First-principles data

At the RPBE level, Bi2RuFeO6 [R3] (remark: not the ground state) shows a net spin moment of 0.39 μ_B/atom.
At the PBEsol level, trigonal Mn₃Co₆Ga₂Sn [P3̄m1, No. 164] (ε = -3.6% along [0001], all other strain components zero) shows a net spin moment of 1.09 μ_B/atom.
According to PBE, tetragonal Be₁₂V [I4/mmm, No. 139] has a net spin moment of 0.04 μ_B/atom.
According to LAK, orthorhombic NbMoO₅ [Amm2, No. 38] has a net spin moment of 0.14 μ_B/atom.
At the HSE06 level, trigonal HfVS₄ [P3̄m1, No. 164] shows a net spin moment of 0.17 μ_B/atom.
At the PBE level, Ni2Ga2Sn [P-4c2] shows a net spin moment of 0.00 μ_B/atom.
According to PBE, Fe2Co2PtNi3 [P4mm] has a net spin moment of 1.40 μ_B/atom.
At the LDA level, cubic ZrCoSb [F4̄3m, No. 216] (constrained to the ZrCoBi lattice) shows a net spin moment of 0.00 μ_B/atom.
At the LDA level, trigonal Ti₂TaNbCo₈ [P3m1, No. 156] shows a net spin moment of 0.19 μ_B/atom.
According to PBEsol, orthorhombic MnRh₂NiAl₄ [Cmmm, No. 65] has a net spin moment of 0.12 μ_B/atom.
According to HSEsol, monoclinic AgCrZrS₄ [P2/m, No. 10] (constrained to the AgCrZrSe₄ lattice) has a net spin moment of 0.43 μ_B/atom.
According to PBE, orthorhombic Pt₃Fe [Cmmm, No. 65] ((001) in-plane biaxial strain of +1.5%) has a net spin moment of 1.03 μ_B/atom. In the lab, unstrained Fe0.25Pt0.75 (alloy, Fm-3m) shows a saturation moment per atom of 0.94 μB (4.2 K, magnetization).
According to PBE, rhombohedral MnCdTe₂ [R3m, No. 160] (remark: not the ground state) has a net spin moment of 1.25 μ_B/atom.
At the PBEsol level, quaternary Heusler MnCoNiSn [F-43m] shows a net spin moment of 1.24 μ_B/atom. Experimentally, it has a saturation moment per atom of 1.2 μB (5 K, magnetisation isotherm to 50 kOe).
According to PBEsol, tetragonal Co₂Cu [P4/mmm, No. 123] has a net spin moment of 1.17 μ_B/atom.
At the LDA+U level, rhombohedral Bi₂FeAlO₆ [R3̄, No. 148] ((0001) in-plane biaxial strain of +2%) shows a net spin moment of 0.50 μ_B/atom.
According to PBE, Ir3Co [Cmmm] (+1.5% biaxial strain in the (001) plane) has a net spin moment of 0.00 μ_B/atom.
According to PBE, MgZn2-type Mo₂Ni₃Si has a net spin moment of 0.00 μ_B/atom.
According to SCAN, tetragonal BaYAgCuO₅ [P4mm, No. 99] ((001) in-plane biaxial strain of +1%) has a net spin moment of 0.10 μ_B/atom.
At the PBE level, orthorhombic FeCoNi₂ [Pmm2, No. 25] (ε = +1% along [001], all other strain components zero) shows a net spin moment of 1.43 μ_B/atom.
According to PBE, rhombohedral Fe₂CoMn [R3m, No. 160] (remark: doubtful) has a net spin moment of 0.92 μ_B/atom.
At the PBEsol level, trigonal RhCo₄Ni [P3m1, No. 156] (under an applied pressure of 2 GPa) shows a net spin moment of 1.27 μ_B/atom.
According to mBJ, TiCoBi [F-43m] (on the lattice of ZrCoBi) (remark: doubtful) has a net spin moment of 0.00 μ_B/atom.
At the PBE level, hexagonal Co₅Cu₃ [P6̄m2, No. 187] ((0001) in-plane biaxial strain of +2.4%) shows a net spin moment of 1.06 μ_B/atom.